Computed values

compound, symmetry, case, method, remark, result, measured
Cs3RbPd2H8, P-4, -, mBEEF, -, "energy of mixing ΔE_mix (reference states: Cs2PdH4 and Rb2PdH4, both in space group P42/mnm) 2.926 meV atom⁻¹", -
PdRuAs, #216, "point defect P_As, substituted fraction x = 1/16", HSE06, -, DOS within ~0.4 eV of E_F 0.351 states/eV per atom, -
SnZr4C2Sb, #187, -, PBEsol, -, formation energy -0.89 eV atom⁻¹, -
Ni3PdPtFe5, #38, "(010) surface, 7.2 Å thin film", BLYP, doubtful: it includes the strain energy of another functional's geometry, surface formation energy 1.70 J/m2, -
Co5MoWNb, #38, "neutral point defect Vac_Mo, vs. pure elements, 32 atoms/cell", r2SCAN, doubtful, formation energy 1.36 eV, -
Al2Ru3La5, #199, "point defect Mn_Ru, substituted fraction x = 1/12", PBEsol, doubtful, substitution energy 1.49 eV, -
Sn3Pt2, #167, -, r2SCAN, -, volume per atom 22.9 Å³/atom, Sn3Pt2 (P63/mmc): volume 21.08 Å³/atom (diffraction)
β-Si3N4, P63/m, "neutral Si interstitial, 28-atom cell, N-rich", PET-OMat-S (machine-learned potential), -, formation energy 8.93 eV, -
AlGa2Ca, #62, "(001) surface, 11.2 Å thin film", r2SCAN, -, computed E_g 0.00 eV, -
IrFeVTa5, #25, -, r2SCAN, -, density ρ 15.61 g/cm³; average nearest-neighbor distance 2.573 Å; cell length a 5.058 Å; unit-cell parameter b 5.076 Å; cell parameter along the c axis 4.986 Å; mean nearest-neighbour (NN) distance of vanadium for a coordination number of 14 2.928 Å, -
SnPd2Sc, #194, "(10-10) surface, 3.9 Å thin film", r²SCAN+SOC, -, workfunction 3.88 eV, -
Co7V3, #12, "(100) surface, 6.2 Å thin film", r2SCAN, doubtful, average nearest-neighbor distance 2.395 Å; z_max − z_min of the slab's atomic positions 4.823 Å; minimum nearest-neighbour distance 2.373 Å, -
Cu7Ag, #10, "point defect Au_Cu (site 5 of 5), substituted fraction x = 1/28", r²SCAN+D3(BJ)-ATM, doubtful: it includes the strain energy of another functional's geometry, substitution energy -0.10 eV, -
Bi4YIn3O12, P1, -, HSE06, -, computed E_g 4.16 eV, -
SnCu2S2Se, #36, "(110) surface, 5.8 Å thin film", optB86b-vdW, doubtful: it includes the strain energy of another functional's geometry, surface formation energy 0.54 J/m2, -
PdCo4Sc5, #123, "(110) surface, 8.7 Å thin film", HSE06, doubtful: it includes the strain energy of another functional's geometry, surface formation energy 1.88 J/m2, -
zinc-blende MgSe, -, -, r²SCAN+rVV10, -, computed widest DOS gap near the Fermi level E_F 3.312 eV; computed electronic gap between occupied and empty levels 3.312 eV, "band gap 4.05 eV (zinc blende, 300 K)"
scheelite-type ZrSiO4, -, "point defect H_O, substituted fraction x = 1/16", PBEsol, -, substitution energy 5.92 eV, -
Ta2MnS6, #12, "2D form, 2L", rVV10, -, magnetization M 0.12 μB/atom, -
Mn3TeO8, #3, -, HSE06, -, largest single-site spin moment (m_max) 3.536 Bohr magnetons, -
CrB-type TaB, -, "point defect Cl_B, 25% Cl doping", PBEsol, doubtful: it relaxed to a cell whose proportions differ from the given one's by over 8%, DOS within ~0.4 eV of E_F 0.402 states/eV per atom, -
ZnSr3N, #221, "neutral point defect Vac_Zn, 35 atoms per supercell", HISS, -, DOS within ~0.4 eV of E_F 0.551 states/eV per atom, -
PtIrLa3, #12, "(110) surface, 8.2 Å thin film", optPBE-vdW, doubtful: it includes the strain energy of another functional's geometry, surface formation energy 1.04 J/m2, -
Zr2Si, #140, "point defect Ru_Si, substituted fraction x = 1/8", r2SCAN, -, cell length a 6.593 Å; cell parameter along the c axis 5.373 Å; mean distance between the dopant and its 10 nearest neighbours 2.789 Å; per-atom volume change ΔV/V_0 0.321 %, -